formula	symmetry	system	functional	calculated smallest valence-to-conduction band gap at the same k-point [eV]	measured
hexagonal ZrSc₂N₂S₂	P6̄m2	-	PBE	0.758	-
beta-gallium(II) selenide	-	-1.5% biaxial strain in the (0001) plane	r2SCAN0	3.073	unstrained GaSe (P63/mmc): smallest direct gap 1.97 eV (powder, diffuse reflectance)
orthorhombic Zr₂SrBaO₆	Cmmm	-	LAK	4.118	-
rhombohedral Cu₃AuOS	R3m	-	GW (G₀W₀@PBE)	1.763	-
trigonal MoW₃SSe₇	P3m1	+2% biaxial strain in the (0001) plane	optB88-vdW	0.918	-
2H-WSe2	P63/mmc	-	GW (G₀W₀@PBE)	1.987	smallest direct gap 1.69 eV (0 K, reflectance of the A exciton)
Ga₆Te₃SeS₂	-	atomically thin sheet	HSE06@PBE	2.067	-
monoclinic SnTi₂Pb₃O₉	Cm	+3% shear strain between [001] and [010]	r2SCAN	2.969	-
monoclinic ZnCdMgO₃	P2₁	+3% biaxial strain in the (001) plane	HSE06@PBE	2.595	-
trigonal magnesium germanium nitride	P3m1	+3% uniaxial strain along [0001]	GW (G₀W₀@PBE)	1.274	MgGeN2 (Pna21): band gap 4.28 eV (film, optical transmittance)
cubic KCsSiF₆	F4̄3m	+1.5% uniaxial strain along [110], other dimensions held	HSE06@PBE	9.352	-
scheelite-type strontium tungstate	-	-	HSE06@PBE	6.215	-